Simulation summary

HSE06 gives orthorhombic lanthanum gallate (+3% [001]/[010] shear strain) a mean NN distance of 2.059 Å, a shortest center-to-vertex distance in the Ga coordination polyhedron of 1.971 Å and a maximum distance from Ga to its first-shell neighbors of 2.001 Å.
SevenNet-l3i5 (machine-learned potential) gives Sc2HfPt3 (Immm) a heat of formation of -1.23 eV atom⁻¹.
r2SCAN predicts that Ag10PtAu (Fmmm, orthorhombic) (+3% (100) biaxial strain, out-of-plane dimension fixed) has a lowest zone-centre optic mode frequency (negative when imaginary) of 36.30 cm⁻¹.
PBEsol gives MgAgInTe3 (Cm) a bulk modulus of 41 GPa.
PBEsol predicts that gallium oxide (Ga2O3) (C2/m, monoclinic) (remark: without LO-TO splitting) has a top zone-centre optical mode of 716 cm⁻¹. In experiments on Ga2O3 (beta (monoclinic), C2/m), the highest zone-centre phonon is 766.2 cm⁻¹ (single crystal, Raman spectroscopy).
PET-MAD-S 1.6+D3(BJ) (machine-learned potential) predicts that Cu2SiO3 (Cmc21, orthorhombic) (-0.8% (100) biaxial strain) has a strain-induced change in total energy of 0.807 meV atom⁻¹ and an average of the two in-plane principal stresses (tension taken as positive) of -0.843 GPa.
vdW-DF-C09 predicts that Ag2FeSiS4 (Fmm2, orthorhombic) (remark: doubtful: it includes the strain energy of another functional's geometry) has a heat of formation of -0.41 eV atom⁻¹.
HSE06 predicts that PdCo8 (I4/mmm, tetragonal) (+3% (001) biaxial strain) (remark: doubtful: it relaxed to a cell whose proportions differ from the given one's by over 8%) has a density of states within about 0.2 eV of the Fermi energy of 0.452 states/eV per atom, a spin polarisation near the Fermi level of -58.38 %, a largest atomic spin magnetic moment of 2.190 μB, a strain-induced change in total energy of 15.19 meV atom⁻¹ and an average of the two in-plane principal stresses (tension taken as positive) of -11.69 GPa.
LDA predicts that Ga2Se2Te (Immm, orthorhombic) has a heat of formation of -0.27 eV atom⁻¹.
PBEsol predicts that KSnS3 (P-1) has an atomic volume of 27.2 Å³ per atom.
LDA predicts that ordered Zr0.5Ti0.5Te2 (C2/m, monoclinic) has a lowest zone-centre optic mode frequency (negative when imaginary) of 76.81 cm⁻¹.
vdW-DF3-opt2 gives CsRbCdSnCl6 (R3, rhombohedral) a CBM effective mass of 0.37 m_e.
SevenNet-0 (machine-learned potential) gives ordered Cs0.5K0.5H (R3m, rhombohedral) a lowest zone-centre optic mode frequency (negative when imaginary) of 52.91 cm⁻¹.
PBEsol gives ordered Zr0.5Ti1.5Ge (I4mm, tetragonal) a lowest zone-centre optic mode frequency (negative when imaginary) of 115.1 cm⁻¹, a basal-plane ρ_e-ph at room temperature of 36.94 μΩ cm, a phonon-limited resistivity along the c axis at room temperature of 46.61 μΩ cm, an electron-phonon coupling strength λ of 0.537 and a mean free path of electrons at room temperature of 3.241 nm.
LDA gives KCl3 (R-3m) an atomic volume of 35.3 Å³ per atom.
r2SCAN predicts that TaPt2 (Cmcm, orthorhombic) has a lowest zone-centre optic mode frequency (negative when imaginary) of 50.88 cm⁻¹.